AlGeSe (No. 166) was studied in r²SCAN, where its electron effective mass equals 0.54 m_e. Within HSE, BiTaO4 (No. 15) is found to have a calculated least direct gap of 4.16 eV, a calculated band gap with spin-orbit coupling of 3.81 eV, a density of 9.03 g/cm³ and an energy above competing phases of 8 meV/atom. When BiTaO4 (P-1) is measured, the band gap is 2.77 eV (powder, UV-visible diffuse reflectance). When BiTaO4 (phase not stated) is measured, the band gap is 2.7 eV and the density is 9.149 g/cm³ (from XRD lattice parameters). CdSnP2 chalcopyrite was studied in a calculation of effective masses (r²SCAN on HSE06+D3's structure, without spin-orbit coupling), where its mean hole mass equals 0.39 mₑ, its density-of-states mass of the electrons equals 0.09 mₑ, its electron mass in the lightest direction equals 0.09 mₑ, its electron mass in the heaviest direction equals 0.10 mₑ, its electrons' distance to the next band at their edge equals 0.72 eV and its density-of-states mass of the holes equals 0.45 mₑ. In the lab, it shows an electron mass of 0.036 m_e (chalcopyrite, 300 K). RbGeBrCl2 (No. 11) was studied in r²SCAN+rVV10, where its calculated band gap equals 3.57 eV. Within r²SCAN+rVV10, Li2Si4O9 (R3) is found to have a density of 2.17 g/cm³, an energy above competing phases of 54 meV/atom and a cohesive energy of 6.10 eV/atom. ScOCl (No. 166) was studied in vdW-DF3-opt2, where its magnetic moment equals 0.00 μB/atom. LiYZnPo3 (Cmc21) was studied in HSE, where its calculated band gap equals 1.41 eV. SrPdAl2 (No. 63) was studied in r²SCAN, where its width of the hyperbolic range of photon energy equals 0.00 eV, its chroma C* equals 11, its lightness L* equals 73, its redness a* equals 10, its yellowness b* equals 5 and its least plasma energy over polarisations equals 3.59 eV. Within r²SCAN, of the electrons alone, at long wavelengths, defect chalcopyrite HgGa2Se4 (No. 82) is found to have a birefringence of 0.062 and a refractive index of 2.759. Within r²SCAN+rVV10, Zr2S (P-3m1) is found to have a share of sunlight that a flat surface absorbs of 45 %, a plasmonic quality −ε1/ε2 at 633 nm of 0.00, a reflectance at 633 nm of 49 %, a transmittance of daylight through a film 10 nm thick of 24 %, a contrast of the reflectance between polarisations at 633 nm of 4 points and a ratio of the second-greatest to the greatest of the three principal plasma energies of 0.67. Within r²SCAN, K2Hf(BO3)2 (No. 166) is found to have a calculated least direct gap of 4.67 eV. Within r²SCAN, KNbMoO6 (No. 9) is found to have an electronic permittivity of 4.20, a lowest optical vibration of 56 cm⁻¹, a highest vibration at Γ, with the longitudinal shift of 969 cm⁻¹, a largest principal refractive index of 2.11 and a largest principal Born charge of Nb of 10.66 e.